First-principles data

Formula, Symmetry, Case, Functional, Remark, Result, measured
Sn3Si2Ge5, R3m, -, PET-MAD-S 1.6 (machine-learned potential), -, energy of formation 0.1 eV per atom, -
Y2PCl3, "P4/mmm, no. 123", "Te_P center, 1 in every 4 substituted", DFT-PBEsol, -, substitution energy -0.9 eV, -
scandium aluminate perovskite, "Pnma, no. 62", -, DFT-PBE, -, lattice constant a 5.264 Å; lattice constant b 7.299 Å; lattice constant c 4.974 Å, "a = 5.232, b = 7.204, c = 4.937 Å (diffraction, on the paper's own axes)"
germanium-III (001), -, H-terminated 5.3 Å slab, DFT (LDA), doubtful: it includes the strain energy of another functional's geometry, surface energy relative to the bulk and H2 molecules 0.186 J/m², -
ordered CuIn0.25Ga0.75O2, "P2/m, no. 10", "Al_Ga center (site 1 of 3), 1 in every 6 substituted", rev-vdW-DF2, -, theoretical widest gap near the Fermi level 0.617 eV; theoretical gap between filled and empty levels 0.617 eV, -
ordered W0.5Mo0.5S2, "P-6m2, no. 187", "P_S center (next to 3 Mo), 25% P doping", DFT-HSE06, doubtful, net spin moment of the cell 0.035 μB; largest spin moment on one atom 0.029 μB, -
ordered Zr0.5Ti0.5N, "Pmmn, no. 59", "neutral V_N center (next to 2 Ti and 4 Zr), 32-atom simulation cell, with respect to the elemental phases", PET-OMAD-S (machine-learned potential), -, defect formation energy 3.1 eV, -
L12 HfIr3, -, "Ti_Hf center, 1 in every 8 substituted", DFT-PBE, -, substitution energy 0.4 eV, -
Cd6SeS5, Cm, -, DFT-PBEsol, -, hole mass (harmonic mean over directions) 0.248 m_e; shear modulus (Hill average) 17.25 GPa; Young's modulus (Hill average) 47.21 GPa; highest zone-centre vibration of the computed cell 291.3 cm⁻¹; energy of mixing from CdSe and CdS in the F-43m structure 2.454 meV/atom; Poisson's ratio (Hill average) 0.368, -
GeC7, "P-43m, no. 215", "neutral Li_i center, 32-site supercell", RPBE, -, theoretical widest gap near the Fermi level 2.356 eV; theoretical gap between filled and empty levels 0.000 eV, -
tantalum niobium nitride TaNb2N3, "R32, no. 155", "(10-10) surface plane, film 4.4 angstroms in thickness", rev-vdW-DF2, doubtful: it includes the strain energy of another functional's geometry, surface energy 3.4 J/m², -
delta-WN, P-6m2, -, PET-OMAD-S (machine-learned potential), -, volume 10 Å³ per atom, volume 10.23 Å³/atom (diffraction)